MACE-MPA-0 (machine-learned potential) run on tetragonal CaTi2SnO6 [P4/mmm] finished: B_0 = 184 GPa
PBEsol run on trigonal Cs2TiF6 [P-3m1], ε_biax = +0.75% in the (0001) plane finished: unit-cell parameter a = 6.197 Å, c = 4.962 Å, crystal density = 4.304 g cm⁻³, ⟨d_NN⟩ = 2.158 Å, shortest bond length from Cs to its first coordination sphere = 3.136 Å, largest Cs–ligand distance in the first coordination shell = 3.237 Å [lab value: unstrained Cs2TiF6 (P-3m1): a = 6.213, c = 5.004 Å (295 K, X-ray diffraction), density 4.1 g/cm³]
r²SCAN run on orthorhombic Ta2NbN3 [Imm2], 42% unlike-species pairs, Imm2 ordering finished: electronic DOS in a window of about ±0.4 eV centered on the Fermi energy = 0.058 states/eV per atom
PBE+D3(BJ) run on PtMoSe2Te2 [P3m1] finished: C33 = 58.39 GPa, C44 = 21.75 GPa, Voigt-Reuss-Hill Poisson ratio ν_VRH = 0.255
PBEsol run on inverse perovskite Ca3SnO (remark: without LO-TO splitting) finished: maximum zone-center phonon frequency (no LO-TO splitting) = 301 cm-1
PBE+D3(BJ) run on trigonal GaB3N3P [P3m1] finished: ΔH_f = 0.1 eV/atom
PET-MAD-S 1.6 (machine-learned potential) run on orthorhombic Ta2W3MoN6 [Amm2] finished: shear modulus (VRH average) = 128.9 GPa, E_Hill = 337.1 GPa, Voigt-Reuss-Hill Poisson ratio ν_VRH = 0.308, v_L (polycrystal) = 5.635 km/s, v_t (polycrystal) = 2.967 km/s, θ_D from the mean sound velocity = 453.4 K
r²SCAN run on hexagonal InAlN2 [P-6m2], at 16 gigapascals finished: hole effective mass (harmonic mean over directions) = 0.596 mₑ
r²SCAN run on Pb2SnNbO6 [P4/mmm] finished: electronic DOS in a window of about ±0.2 eV centered on the Fermi energy = 0.382 states/eV per atom
PET-OMAD-S (machine-learned potential) run on ZrTiN2 [P-6m2], +1.5% biaxial strain in the (0001) plane finished: elastic strain energy = 7.950 meV/atom, direction-averaged in-plane stress σ_ip (positive for tension) = 7.883 GPa
PBE run on trigonal GeSi5C6 [P3m1], constrained to the SnSi5C6 lattice (remark: without LO-TO splitting) finished: maximum zone-center phonon frequency (no LO-TO splitting) = 849 cm-1
PBE run on In2YAlN4 [P3m1], +1.5% biaxial strain in the (0001) plane finished: calculated E_g = 0.7 eV